First-principles data

We ran HSE12s on the (110) facet of lithium peroxide (LiO) [Pnma] (7.9 Å thick film) and found that its theoretical minimum direct band gap is 4.559 eV. Experimentally, bulk LiO (P63/mmc) has an optical gap of 3.0 eV (powder, 295 K, UV/Vis diffuse reflectance).
We ran r2SCAN on the (010) double perovskite La₂ZnPtO₆ surface (8.6 Å thick film) and found that its average nearest-neighbour interatomic distance is 2.066 angstrom, its film thickness t from the outermost nuclear positions is 7.631 angstrom and its minimum nearest-neighbour distance is 1.948 angstrom.
We ran r2SCAN on the (110) Sc₄Zr₅ surface [I4/mmm] (20.2 Å thick film) and found that its average nearest-neighbour interatomic distance is 3.110 angstrom, its film thickness t from the outermost nuclear positions is 18.10 angstrom and its minimum nearest-neighbour distance is 2.983 angstrom.
When the (100) Ag₅Cu₂ surface [C2/m] (14.2 Å thick film) is calculated with r2SCAN+D4, the electron work function is 4.25 eV.
We ran PBEsol+DMFT on LaCo₄Al [P6̄m2] and found that its maximum long-time d-shell magnetic moment in the paramagnetic phase is 0.905 μ_B and its largest instantaneous d-shell magnetic moment is 1.647 μ_B.
We ran r2SCAN on Sb_Ni in nickel cobalt sulfide (NiCo₂S₄) [I4₁/amd] (1 of 4 replaced) and found that its energy of substitution is 2.19 eV.
When the (10-10) surface of Y3PSe2 [P-3m1] (13.8 Å film) is calculated with r2SCAN+D3(BJ), the DOS near EF (about ±0.2 eV) is 0.385 states/eV per atom.
When Mg7CdRh4 [Imma] (far pair) is calculated with r2SCAN, the DOS near EF (about ±0.4 eV) is 0.376 states/eV per atom and the binding energy Eb of the defect pair (negative for attraction) is -0.001 eV.
We ran optB88-vdW on the (11-20) surface of RbLaSe2 [R-3m] (17.6 Å film) and found that its ionisation energy is 4.20 eV.
We ran LAK on MgTl₂SiSe₄ [I4̄2m] and found that its theoretical band gap is 1.30 eV.
We ran r2SCAN on neutral V_Zn (next to 2 S and 2 Se) in Cd₃Zn₃S₄Se₂ [P4̄m2] (pure-element reservoirs, 24-atom supercell) and found that its formation energy E_f is 4.19 eV.
When BaSb [P6̄2m] is calculated with r2SCAN, the cell length a is 9.334 angstrom and the unit cell dimension c is 6.949 angstrom.
We ran LDA on Sn₂TiSe₆ [P3̄1m] and found that its theoretical band gap is 0.00 eV.
We ran WC on the (101) Ti₄CoPd surface [P4/mmm] (11.4 Å thick film) and found that its electron work function is 2.77 eV.
When a neutral Hf-on-Se antisite (site 3 of 5) in Hf4TaSe10 [P-3m1] (45-atom cell) is calculated with rVV10, the DOS near EF (about ±0.4 eV) is 0.410 states/eV per atom.
When a two-dimensional crystal of CaMgSbI [R3̄m] (layer count 2) is calculated with LDA, the CBM depth below vacuum is 3.96 eV.
We ran r2SCAN on L12 ZrAl3 [Pm-3m] and found that its cell length a is 4.083 angstrom, its mass per unit volume is 4.200 g/cm³, its average nearest-neighbour interatomic distance is 2.887 angstrom and its average nearest-neighbor distance around Zr (CN = 12) is 2.887 angstrom. When it is measured, a = 4.08 Å. When ZrAl3 (tetragonal, I4/mmm) is measured, the density is 4.1 g/cm³.
When neutral V_Ta (14-fold site) in Ta₃Ni₂ [I4/mmm] (25-atom cell, Ta-rich growth conditions) is calculated with r2SCAN, the formation energy E_f is 3.24 eV.
When a film with its surfaces parallel to the (100) planes of Rb₂NbO₃F (ca. 10 Å thick, outermost rubidium exchanged for potassium) is calculated with PBEsol, the ionisation energy is 4.13 eV.
When Cd_Zn (next to 4 S) in ordered Mg₀.₅Zn₀.₅S₀.₇₅Se₀.₂₅ [R3m] (1 of 8 replaced) is calculated with optB88-vdW (remark: doubtful: it includes the strain energy of another functional's geometry), the energy of substitution is 0.38 eV.
When Nb substituting for V (next to 8 Pd and 4 V) in V3Pd5 [Cmmm] (1 in 12) is calculated with PBEsol, the energy of substitution is -0.07 eV.
We ran r2SCAN+SOC on the (0001) VMo₄ surface [R3̄m] (4.5 Å thick film) (remark: doubtful: it includes the strain energy of another functional's geometry) and found that its surface energy is 3.24 J m⁻².
When Mg₂AuZn₃ [R3̄m] is calculated with PBEsol, the ΔHf is -0.28 eV atom⁻¹.
We ran r2SCAN on neutral V_P (4-fold site) in La₂Ni₄AlP₃ [P4̄m2] (30 atoms per supercell) and found that its mean outward displacement of first-shell atoms from the defect site is 0.217 angstrom and its maximum change in position of a host atom is 0.222 angstrom.
When BaIn₂Te₄ [P4/nbm] is calculated with HSE06, the atomic volume is 38.5 Å³ per atom.
When Zr_Hf in HfAg₃S₄ [P4̄3m] (1 of 4 replaced) is calculated with AM05, the DOS near EF (about ±0.4 eV) is 0.702 states/eV per atom.
We ran HSE06+D3(BJ) on a two-dimensional crystal of Zr₂NbSe₆ [C2/m] (1-layer slab) (remark: doubtful) and found that its electron work function is 5.18 eV.
When neutral Nᵢ in Ta₅WMo₆ [Immm] (24 atoms per supercell) is calculated with HSE06, the DOS near EF (about ±0.4 eV) is 0.447 states/eV per atom.
We ran PBEsol on the (112̄0) VSnO₂ surface [R3̄m] (6.1 Å thick film) (remark: doubtful: the cells may be in different spin or electronic states, so their differences needn't come from the stated change) and found that its magnetic moment per atom is 0.18 Bohr magnetons per atom.
We ran r2SCAN on the (100) LaRhNiSnAs surface [P4/nmm] (6.4 Å thick film) and found that its average nearest-neighbour interatomic distance is 2.560 angstrom, its film thickness t from the outermost nuclear positions is 4.802 angstrom and its minimum nearest-neighbour distance is 2.302 angstrom.
We ran revTPSS on WTiSiGe₃ [C2] and found that its atomic volume is 14.7 Å³ per atom.
When ordered Pd₅Zn₀.₅Cd₀.₅ [P4/mmm] is calculated with r2SCAN, the DOS near EF (about ±0.4 eV) is 1.169 states/eV per atom and the alloy formation enthalpy from the P4/mmm parent compounds Pd₅Zn and Pd₅Cd is 16.95 meV per atom.